Computed values

Crystal  Symmetry  System  Theory  Remark  Result  observed
CuSn3O4  P4mm  -  DFT (LDA)  -  V/N 15.4 A^3/atom  -
ordered FeSn0.5Si0.5  P-6m2  -  DFT-PBEsol  -  formation energy from the elements -0.12 eV atom⁻¹  -
Pb3Si  P63mc  -  PET-OMat-S (machine-learned potential)  without LO-TO splitting  ω_max(Γ) 264 1/cm  -
PtMoTe4  P2/m  -  r2SCAN+rVV10  -  cell parameter a 5.864 angstrom; unit cell dimension b 3.769 angstrom; c-axis lattice parameter 7.075 angstrom; crystal density 8.515 g/cc; average nearest-neighbor distance 2.706 angstrom; conventional unit-cell parameter β 92.01 °  -
CsBiMo2O8  P-3m1  on the lattice of CsInMo2O8  DFT (r2SCAN)  doubtful  directionally averaged hole effective mass (harmonic mean) 1.807 m_e  -
Mg3Cd4SeTe6  Cm  (001)-plane biaxial strain: -2%  DFT-PBEsol  -  V/N 32.1 A^3/atom  -
Y2Sc2InN5  R3m  -1.5% biaxial strain in the (11-20) plane  DFT-PBE  -  V/N 12.8 A^3/atom  -
ScB2N3  Cmc21  -  DFT-PBEsol  -  calculated smallest valence-to-conduction band gap at the same k-point 0.859 eV  -
Y2InN3  Immm  -  SevenNet-0+D3(BJ) (machine-learned potential)  -  formation energy from the elements -1.23 eV atom⁻¹  -
In6Ga2Se5S3  P3m1  +1.5% [1-100] uniaxial strain  HSE06@PBE  -  calculated band gap 0.98 eV  -
SrTiNi2Bi2  R3m  +0.8% biaxial strain in the (0001) plane  DFT-PBEsol  doubtful  DOS within ~0.2 eV of EF 0.235 states/eV per atom  -
HfTa2ZrSi4  Pmm2  (001)-plane biaxial strain: +3%  DFT-PBEsol  -  DOS within ~0.2 eV of EF 0.410 states/eV per atom  -
Ni3Pd  Pmmn  -  SevenNet-l3i5 (machine-learned potential)  -  bulk modulus B0 192 GPa  -
MnMoGe2  P21  (001)-plane biaxial strain: -2%  DFT-PBE  -  V/N 14.5 A^3/atom  -
VS2  -  nanosheet  DFT-PBE  -  EA 5.81 eV  -
Ge9Sn  R3m  -  PET-OMAD-S (machine-learned potential)  -  C44 29.46 GPa; polycrystalline Poisson's ratio ν (Hill average) 0.259; empirically estimated Vickers hardness 5.102 GPa; longitudinal sound velocity vl (polycrystalline) 4.406 km s⁻¹; shear sound speed (polycrystalline) 2.512 km s⁻¹; Debye temperature from elastic constants 288.4 K  -
PbMnPAs  P3m1  -  DFT-PBE  -  DOS within ~0.2 eV of EF 0.566 states/eV per atom; mean magnitude of the group velocity on the Fermi surface 4.417 10⁵ m/s  -
YPbPI2  P-6m2  pressure: 6 GPa  hybrid DFT (HSE06)  -  calculated smallest valence-to-conduction band gap at the same k-point 0.760 eV  -
SiO2  Ama2  -  DFT-PBEsol  -  formation energy from the elements -2.89 eV atom⁻¹  SiO2 (low-temperature quartz, P3121): formation enthalpy -3.149 eV/atom (298 K)
ZnGeN2  R3m  at the lattice parameters of ZnSiN2  PBE+D3(BJ)  -  GH 78.36 GPa; Young's modulus E in the Hill approximation 212.0 GPa; C11 363.9 GPa; C12 176.7 GPa; C13 161.7 GPa; C33 432.6 GPa  -
CdSc2Te4  I-4  -  DFT (r2SCAN)  -  V/N 37.5 A^3/atom  -
Bi2Sb2Se3Te3  Cm  [001], [010] shear strain component = +1.12%  PBE+D3(BJ)  -  energy difference ΔE with respect to the unstrained lattice 0.334 meV/atom; shearing stress (τ) 0.312 GPa  -
LiPdGa2  Fm-3m  -  DFT (r2SCAN)  -  V/N 14.2 A^3/atom  volume 13.87 Å³/atom (diffraction)
Si4N4SO  Cm  -  SevenNet-0+D3(BJ) (machine-learned potential)  without LO-TO splitting  ω_max(Γ) 1006 1/cm  -
Ru3Co5  Pmm2  (010)-plane biaxial strain: +3%  DFT-PBE  -  calculated band gap 0.00 eV  -
Nb3WNi4Si4  Pm  (001)-plane biaxial strain: -2.4%  DFT-PBEsol  -  cell parameter a 5.998 angstrom; unit cell dimension b 3.543 angstrom; c-axis lattice parameter 7.175 angstrom; crystal density 8.818 g/cc; average nearest-neighbor distance 2.360 angstrom; shortest Nb–neighbor distance in the first coordination shell 2.572 angstrom  -
PbSiGe2  P3m1  -  PET-OMAD-S (machine-learned potential)  -  softest optical mode frequency at q = 0 (negative if unstable) 20.70 1/cm  -
Cs6CuAgO2  P-6m2  -  hybrid DFT (HSE06)  doubtful: the k-points may have missed a band edge, or a crossing of bands  calculated band gap 2.29 eV  -
Pb2TiMnO6  P4/mmm  -  PBE+U  -  magnetization M 0.31 μ_B/atom  -
Ga2AlAs3  P63mc  -  DFT-PBE  -  crystal density 4.574 g/cc; average nearest-neighbor distance 2.483 angstrom; cell parameter a 4.049 angstrom; c-axis lattice parameter 20.01 angstrom  -
ZrW3TiC5  R3m  -  DFT-PBEsol  -  cell parameter a 3.112 angstrom; c-axis lattice parameter 37.97 angstrom; crystal density 11.74 g/cc; average nearest-neighbor distance 2.176 angstrom; shortest W–neighbor distance in the first coordination shell 2.160 angstrom; maximum distance from W to its first-shell neighbors 2.195 angstrom  -
CuBiCl4  Cmmm  -  DFT-PBE  doubtful  electron effective mass 0.50 m_e  -